Computed values

ordered AlAs0.75Sb0.25 [Amm2] / PET-OMat-S (machine-learned potential) / lowest zone-centre optic mode frequency (negative when imaginary) 51.86 cm^-1
2H delafossite CuInO2 / PBE0 / calculated electronic band gap 2.24 eV
La2Ru3Fe3Si4 [P2/m], -1.5% uniaxial strain along [010], other dimensions held / r²SCAN / electronic density of states near the Fermi level (within about 0.4 eV) 0.565 states/eV per atom / near-EF spin polarization -37.17 % / largest on-site spin moment 1.966 μ_B
BiSbO4 [P-4m2], at 4 GPa / MACE-MPA-0 (machine-learned potential) / volume 12.6 A^3/atom [measured: BiSbO4 (C2/c) at ambient pressure: volume = 12.86 Å³/atom (293 K, diffraction)]
SnSi2CGe2 [P3m1] / GGA-PBEsol / ΔEf 0.37 eV/atom
MgCd2Se3 [I-4m2] / PBE+D3 / ΔEf -0.81 eV/atom
ordered PtIn1.5Al0.5 [Cmmm] / GGA-PBE / electronic density of states near the Fermi level (within about 0.4 eV) 0.391 states/eV per atom
L1₁-ordered PtCu, -1% biaxial strain in the (0001) plane / GGA-PBE / ⟨vF⟩ 7.608 10⁵ m/s / energy difference ΔE with respect to the unstrained lattice 3.602 meV atom⁻¹ / average in-plane stress (tensile positive) -4.026 GPa
In2TaVO8 [Amm2], +1.2% uniaxial strain along [010] / GGA-PBEsol / calculated electronic band gap 3.19 eV
In2AlN2As [Pm], -1.6% biaxial strain in the (010) plane / revPBE / electronic density of states near the Fermi level (within about 0.4 eV) 0.083 states/eV per atom
tetragonal PbTiO3 [P4mm], +3.6% biaxial strain in the (100) plane / GGA-PBE / mean high-frequency relative permittivity 6.627 / directionally averaged long-wavelength refractive index 2.574 [measured: unstrained PbTiO3 (P4mm): electronic permittivity = 7 (300 K), refractive index = 2.668 (ceramic, at 633 nm)]
Co3Pd [C2/m], no spin / GGA-PBEsol (remark: doubtful) / energy relative to the ferromagnetically initialized state 244.5 meV per Co atom
NbP [P-6m2] / r²SCAN / electronic density of states near the Fermi level (within about 0.2 eV) 0.221 states/eV per atom / ⟨vF⟩ 3.486 10⁵ m/s
ordered In0.5Al0.5P0.5Sb0.5 [P3m1], on the lattice of InAlAsSb / PET-OMat-S (machine-learned potential) / shear modulus (VRH average) 26.99 GPa / VRH Young's modulus 66.12 GPa / single-crystal elastic constant C11 78.29 GPa / single-crystal elastic constant C12 24.40 GPa / single-crystal elastic constant C13 15.26 GPa / single-crystal elastic constant C33 94.10 GPa
Mn3FeF8 [P2/m] / PBE+U / largest on-site spin moment 4.664 μ_B
rutile-type ZrO2 [P4_2/mnm] / r²SCAN (remark: doubtful) / effective mass of electrons 0.80 m₀